Simulation summary

According to HSE06+D3(BJ), ScSeF (C2/m, No. 12) (constrained to the InSeF lattice) has a computed energy gap of 3.02 eV.
According to SevenNet-l3i5 (machine-learned potential), Zn3Al2S5Se (R3, No. 146) has a volume of 21.9 A^3/atom.
According to TM, W2Zr3C5 (R-3m) has a DOS within ~0.2 eV of EF of 0.268 states/eV per atom.
According to HSE06, Ag4S3 (I41/amd, No. 141) has a computed energy gap of 0.00 eV.
Experiment gives unstrained MgGeO3 (R-3) a volume of 9.67 Å³/atom (diffraction). According to HSE06, ilmenite-type MgGeO3 (-1.5% [1-100] uniaxial strain) has a volume of 9.6 A^3/atom.
At the LDA level, an ultrathin sheet of GeSeTe shows a vacuum work function of 5.18 eV.
According to r²SCAN, NaScTi2O6 (R3) has a computed smallest valence-to-conduction band gap at the same k-point of 3.717 eV.
According to r²SCAN+rVV10, Hf2ZrVSe8 (C2/m) has a net magnetic moment μ of 0.10 Bohr magnetons per atom.
In the lab, ScRhGe (P-62m) shows a = 6.672, c = 3.794 Å. According to r²SCAN, ScRhGe (P-62m, No. 189) has an a-axis length of 6.663 Å, a length of lattice vector c of 3.840 Å, a D_calc of 7.440 g/cm^3, a nearest-neighbor distance averaged over all atoms of 2.613 Å, a distance from rhodium to the closest atom in its first coordination shell of 2.515 Å and a maximum first-shell bond length around rhodium of 3.098 Å.
According to CHGNet 0.3.0 (machine-learned potential), NiVO4 (Imma, No. 74) has a lowest ω_opt(Γ) (< 0 if imaginary) of 89.10 cm^-1.
At the GAM level, RuNi6Pd2 (Immm, No. 71) (remark: doubtful) shows a DOS within ~0.2 eV of EF of 1.145 states/eV per atom and a maximum site-projected spin moment of 1.797 Bohr magnetons.
Measurements on SrLaCuS3 (alloy, Pnma) find a band gap of 1.86 eV (diffuse reflectance). At the HSE06 level, SrLaCuS3 (Cmcm, No. 63) shows a computed energy gap of 2.35 eV.
According to rev-vdW-DF2, Li2MgZnF6 (P4/mmm, No. 123) has an enthalpy of formation of -2.83 eV atom⁻¹.
At the GGA-PBEsol level, Zr4TiMoN6 (Amm2, No. 38) shows an enthalpy of formation of -1.63 eV atom⁻¹.
According to r²SCAN, Li2SiTeO6 (R3, No. 146) has a computed energy gap of 4.38 eV.
According to GGA-PBEsol, Y5S6 (C2/m, No. 12) (shear strain of +3.38% between the [010] and [001] directions) has a DOS within ~0.4 eV of EF of 0.346 states/eV per atom, a ΔE vs. the undeformed cell of 3.853 meV per atom and a shear component of the stress tensor of 1.676 GPa.
According to GGA-PBEsol, Nb5Mo3 (P4/mmm, No. 123) (-0.8% [001] uniaxial strain) has a DOS within ~0.2 eV of EF of 0.774 states/eV per atom, a ΔE vs. the undeformed cell of 1.065 meV per atom and a uniaxial tensile stress (negative in compression) of -2.347 GPa.
At the GGA-PBEsol level, LiCuAl2Se2S2 (C2) shows an electron effective mass of 0.25 m₀.
According to r²SCAN, Nb3Cr (Immm, No. 71) has an enthalpy of formation of 0.14 eV atom⁻¹.
At the MACE-MPA-0 (machine-learned potential) level, SnGe5 (P21/m) (+0.5% biaxial strain in the (001) plane) shows a volume of 25.3 A^3/atom.
At the optB86b-vdW level, Ba2OTe (P4/nmm, No. 129) ((001)-plane biaxial strain: -3%) shows an electron effective mass of 0.36 m₀.
According to GGA-PBEsol, CoCu4 (P42/m, No. 84) has a computed energy gap of 0.00 eV.
At the HSE06 level, YNiPb (P63/mmc) shows a computed energy gap of 0.00 eV.
According to GGA-PBEsol, W5Co (Cmmm, No. 65) has a DOS within ~0.2 eV of EF of 0.871 states/eV per atom, a spin polarization around the Fermi energy of -33.37 % and a maximum site-projected spin moment of 1.222 Bohr magnetons.
According to PET-OMat-S (machine-learned potential), MgCuZn2Se4 (I-42m) (-2% uniaxial strain along [100]) has a ΔE vs. the undeformed cell of 0.757 meV per atom and a uniaxial tensile stress (negative in compression) of -0.518 GPa.
At the HSE06 level, TaNb3B4 (Pm-3m) (+1.6% uniaxial strain along [110], other dimensions held) shows a DOS within ~0.2 eV of EF of 0.140 states/eV per atom, a ΔE vs. the undeformed cell of 4.321 meV per atom and a uniaxial tensile stress (negative in compression) of 7.115 GPa.
In the lab, Cu2CdSiS4 (Pmn21) shows a volume of 19.24 Å³/atom (diffraction). At the r²SCAN level, Cu2CdSiS4 (Ama2, No. 40) shows a volume of 20.0 A^3/atom.
According to r²SCAN, Ir3RuO8 (Immm, No. 71) (+1% [100] uniaxial strain) has a DOS within ~0.4 eV of EF of 0.458 states/eV per atom, a ΔE vs. the undeformed cell of 1.707 meV per atom and a uniaxial tensile stress (negative in compression) of 5.180 GPa.
At the v2-sregTM level, ZrSn3Se8 (P-3m1, No. 164) shows a hole effective mass (harmonic mean over directions) of 0.344 m₀.
In the lab, unstrained Cr3Rh (A15, Pm-3n) shows a band gap of 0 eV (a metal, no gap). At the vdW-DF3-opt2 level, A15 Cr3Rh (shear strain of +4.5% between the [110] and [001] directions) shows a computed energy gap of 0.00 eV.
At the optB88-vdW level, GaB2P3 (Imm2, No. 44) (remark: doubtful: it includes the strain energy of another functional's geometry) shows an enthalpy of formation of -0.30 eV atom⁻¹.
According to LDA, Lu2AsBi (P4/nmm) (remark: doubtful: it includes the strain energy of another functional's geometry) has an enthalpy of formation of -0.64 eV atom⁻¹.